Computed values

At the DD-r2SCANH level, As on the O site (site 4 of 5) in Bi₂Se₃O₁₀ [C2/c] (1 in 20) shows a calculated largest spacing between adjacent energy levels near the Fermi level of 2.850 eV, a calculated occupied-unoccupied gap of 2.850 eV, a cell spin magnetic moment of 1 μ_B and a maximum spin magnetic moment on a single atom of 0.447 μ_B.
Experiment gives Cu2ZnGeS2Se2 (alloy, I-4) a band gap of 1.69 eV (film, external quantum efficiency edge). At the DFT-r2SCAN level, a neutral Ge vacancy defect in Cu₂ZnGeS₂Se₂ [Fmm2] (32-atom cell) shows a calculated largest spacing between adjacent energy levels near the Fermi level of 0.346 eV and a calculated occupied-unoccupied gap of 0.000 eV.
According to MVS, Mg₂Cd₂ZnTe₅ [Cm] has a calculated largest spacing between adjacent energy levels near the Fermi level of 2.502 eV and a calculated occupied-unoccupied gap of 2.502 eV.
At the r2SCAN+rVV10 level, Si on the Al site (site 2 of 2) in Ga₂Al₂BAs₅ [R3m] (1 in 8) shows a calculated largest spacing between adjacent energy levels near the Fermi level of 0.573 eV and a calculated occupied-unoccupied gap of 0.000 eV.
At the DFT-HSE06 level, a neutral Se vacancy (site 2 of 2) in Na2Al2SSe3 [C2] (48-atom cell) shows a calculated largest spacing between adjacent energy levels near the Fermi level of 3.402 eV and a calculated occupied-unoccupied gap of 3.402 eV.
When undoped ZrSiO4 (amorphous) is measured, the band gap is 6.0 eV. At the DD-r2SCANH level, Se substituting for Si in reidite (ZrSiO4) [I41/a] (1 in 4) shows a calculated largest spacing between adjacent energy levels near the Fermi level of 5.168 eV and a calculated occupied-unoccupied gap of 5.168 eV.
According to r2SCAN+rVV10, neutral antisite Fe on the Se sublattice in Rb₂FeSe₂O₆ [R-3m] (44-atom cell) has a calculated largest spacing between adjacent energy levels near the Fermi level of 0.799 eV and a calculated occupied-unoccupied gap of 0.000 eV.
At the PBE0-1/3 level, P on the O site in Ba₂SnTiO₆ [Fm-3m] (4.17% P) (remark: doubtful: the run may have ended in a false, metastable or unconverged electronic or spin state) shows a calculated largest spacing between adjacent energy levels near the Fermi level of 2.201 eV and a calculated occupied-unoccupied gap of 0.000 eV.
At the r2SCAN+rVV10 level, V substituting for Sn in HfZr2SnSe8 [P-3m1] (1 in 4) (remark: doubtful: the moment doesn't fit the electron count, so bands are partly filled on this k-mesh) shows a calculated largest spacing between adjacent energy levels near the Fermi level of 0.262 eV and a calculated occupied-unoccupied gap of 0.000 eV.
At the HSE12s level, Co substituting for Mn in Ca2MnSbO6 [P21/m] (1 in 4) (remark: not the ground state; doubtful: the cell isn't fully relaxed) shows a calculated largest spacing between adjacent energy levels near the Fermi level of 1.993 eV, a calculated occupied-unoccupied gap of 1.993 eV, a cell spin magnetic moment of 14 μ_B and a maximum spin magnetic moment on a single atom of 3.608 μ_B.
At the DFT-PBEsol level, F on the N site in pyrite-type GeN₂ (6.25% F) shows a calculated largest spacing between adjacent energy levels near the Fermi level of 1.993 eV and a calculated occupied-unoccupied gap of 1.993 eV.
Experimentally, SrHfO3 (cubic perovskite, Pm-3m) has a band gap of 6.1 eV. At the DD-r2SCANH level, SrHfO₃ [R-3c] shows a calculated largest spacing between adjacent energy levels near the Fermi level of 6.869 eV and a calculated occupied-unoccupied gap of 6.869 eV.
According to HSE12, a neutral Ag vacancy defect in Ca₂AgO₆At [R3] (40-atom cell) (remark: doubtful) has a calculated largest spacing between adjacent energy levels near the Fermi level of 0.954 eV, a calculated occupied-unoccupied gap of 0.954 eV, a cell spin magnetic moment of 1 μ_B and a maximum spin magnetic moment on a single atom of 0.155 μ_B.
At the DFT-PBEsol level, I substituting for Te (site 1 of 2) in Cd2Zn2SeTe3 [C2] (1 in 12) shows a calculated largest spacing between adjacent energy levels near the Fermi level of 0.751 eV and a calculated occupied-unoccupied gap of 0.000 eV.
At the DFT (LDA) level, Li substituting for Mg (site 1 of 3) in Mg3ZnO4 [Cm] (1 in 12) shows a calculated largest spacing between adjacent energy levels near the Fermi level of 2.640 eV and a calculated occupied-unoccupied gap of 0.000 eV.
In experiments on undoped SrTaNO2 (I4/mcm), the optical gap is 2.1 eV (powder, diffuse reflectance onset). At the rev-vdW-DF2 level, S on the N site in SrTaNO₂ [P4mm] (1 in 6) shows a calculated largest spacing between adjacent energy levels near the Fermi level of 1.758 eV and a calculated occupied-unoccupied gap of 0.000 eV.
Experiment gives SrSnO3 (perovskite, Pnma) an optical gap of 4.06 eV. According to DFT-HSE06, SrSnO₃ [Imma] has a calculated largest spacing between adjacent energy levels near the Fermi level of 3.418 eV and a calculated occupied-unoccupied gap of 3.418 eV.
According to rev-vdW-DF2, Ge on the Ni site in CdI2-type NiO₂ (1 in 9) has a calculated largest spacing between adjacent energy levels near the Fermi level of 0.817 eV and a calculated occupied-unoccupied gap of 0.817 eV.
According to CAM-B3LYP, a neutral Be vacancy defect in RbBeCl₃ [Cmc2₁] (30-atom cell) has a calculated largest spacing between adjacent energy levels near the Fermi level of 6.772 eV and a calculated occupied-unoccupied gap of 6.772 eV.
Experimentally, PbO (Pbcm) has a band gap of 2.7 eV (β-PbO massicot, orthorhombic). At the r2SCAN+rVV10+SOC level, β-PbO [Pbcm] shows a calculated largest spacing between adjacent energy levels near the Fermi level of 2.314 eV and a calculated occupied-unoccupied gap of 2.314 eV.
According to DFT-r2SCAN, Ga on the Zn site (site 5 of 5) in Mg₃Zn₅S₅Te₃ [P3m1] (1 in 15) (remark: doubtful: the moment doesn't fit the electron count, so bands are partly filled on this k-mesh) has a calculated largest spacing between adjacent energy levels near the Fermi level of 0.769 eV and a calculated occupied-unoccupied gap of 0.000 eV.
According to mBJ, SiGe5N8 [Pm] has a calculated largest spacing between adjacent energy levels near the Fermi level of 3.976 eV and a calculated occupied-unoccupied gap of 3.976 eV.
According to DFT-HSE06, P on the S site (site 5 of 5) in Pb₇S₅SeTe [Imm2] (10% P) has a calculated largest spacing between adjacent energy levels near the Fermi level of 0.551 eV and a calculated occupied-unoccupied gap of 0.000 eV.
At the vdW-DF-cx level, Hf substituting for Sb in BaSb2B2O7 [R32] (1 in 8) (remark: doubtful) shows a calculated largest spacing between adjacent energy levels near the Fermi level of 2.491 eV.